Computed values

Within DFT (r2SCAN), Ti15Nd14O39S12 (No. 35) is found to have an electronic permittivity of 5.93, a lowest optical vibration of 30 cm⁻¹, a highest vibration at Γ, with the longitudinal shift of 1035 cm⁻¹, a largest principal refractive index of 2.45 and a largest principal Born charge of Ti of 7.80 e.

BeLiSb (No. 62) was studied in r²SCAN+rVV10, where its static dielectric constant equals 19.0.

Within r²SCAN+D4, GaTeBr3Cl4 (No. 143) is found to have a formation energy of -0.87 eV/atom.

CuCl (No. 152) was studied in DFT (r2SCAN), where its volume equals 21.2 Å³/atom. As measured, CuCl (P63mc) has a volume of 21.25 Å³/atom (diffraction).

Within hybrid DFT (HSE06), Tl2Ge2Se5 (C2/c) is found to have a calculated band gap of 2.12 eV. As measured, Tl2Ge2Se5 (monoclinic) has a band gap of 2.0 eV.

Within DFT (r2SCAN), TlSc3C (No. 221) is found to have a density of 6.25 g/cm³, an energy above competing phases of -134 meV/atom, a cohesive energy of 5.12 eV/atom and a states at Fermi level of 0.06 per eV per atom.

Within a learned potential, on a structure that the potential relaxed and DFT didn't, NbHfSb (No. 62) is found to have a volume by a learned potential, on a structure that it relaxed and DFT didn't of 20.27 Å³ per atom, a formation energy by a learned potential, on a structure that it relaxed and DFT didn't of -0.542 eV per atom and an energy above rivals by a learned potential, on a structure that it relaxed and DFT didn't of -19 meV per atom.

Within DFT (r2SCAN), Rh3Fe (No. 65) is found to have a density of 11.24 g/cm³, an energy above competing phases of 27 meV/atom, a cohesive energy of 5.34 eV/atom and a states at Fermi level of 0.93 per eV per atom.